Calculated properties

According to r²SCAN+D3(BJ)-ATM, the cadmium mercury zinc telluride CdHgZn2Te4 (P-4m2, tetragonal) (remark: doubtful) has a static εr of 13.1. According to PBEsol, YLuSb2O8 (C2, monoclinic) has a static εr of 14.8. According to r²SCAN, Sn2SiGeN4 (Cm) has a static εr of 25.5. At the PBEsol level, Cs2PtIClBr2 (Pm, monoclinic) shows a static εr of 5.6. At the PBEsol level, Rb2SiH5F (I4mm) shows a static εr of 5.8. According to PBEsol, H8N2ClF (F-43m, cubic) has a static εr of 29.8. According to PBEsol, Na2BrCl (P4/mmm) has a static εr of 7.0. At the PBEsol level, the magnesium mercury sulfide MgHgS2 (Pmn2_1, orthorhombic) (remark: doubtful) shows a static εr of 12.1. According to PBEsol, Ba3Sr3Bi2SbCl3 (Cm, monoclinic) (remark: doubtful) has a static εr of 19.5. At the PBEsol level, the calcium tungsten oxide Ca2WO5 (C2, monoclinic) shows a static εr of 10.1. At the PBEsol level, NaAgGaAlO4 (I-4, tetragonal) shows a static εr of 8.3. As measured, LaLuO3 (perovskite, Pnma) has a static permittivity of 22 (single crystal). At the PBEsol level, the lanthanum lutetium oxide LaLuO3 (P6_3/mmc, hexagonal) shows a static εr of 18.5. According to PBEsol, AlBN2 (P3m1, trigonal) has a static εr of 10.3. At the PBEsol level, Ba2H2BrCl3 (Pm, monoclinic) shows a static εr of 8.7. At the PBEsol level, Mg3HgTeSe3 (R3m, rhombohedral) (remark: doubtful) shows a static εr of 10.5. At the PBEsol level, the potassium sodium indium iodide K2NaInI4 (P2/m, monoclinic) shows a static εr of 8.9. According to PBEsol, Cs4Na2Li2Te3Se (Fmm2, orthorhombic) has a static εr of 10.5. At the PBEsol level, Ba6Au3SbAs2 (Immm, orthorhombic) (remark: doubtful) shows a static εr of 35.1. According to PBEsol, Rb3HCl2 (P-3m1, trigonal) has a static εr of 6.3. According to PBEsol, Au2AsPO8 (P-4, tetragonal) has a static εr of 7.2. At the r²SCAN+D3(BJ)-ATM level, In3Al3P2As4 (C222, orthorhombic) shows a static εr of 11.8. Experimentally, ZnAl2O4 (Fd-3m) has a static permittivity of 8.5 (microwave dielectric measurement). At the PBEsol level, ZnAl2O4 (Cmcm) shows a static εr of 15.7. At the PBEsol level, Sb3AsN4O4 (P1, triclinic) shows a static εr of 8.2. According to PBEsol, Rb3Ag3As2 (R-3m) (remark: doubtful) has a static εr of 12.8.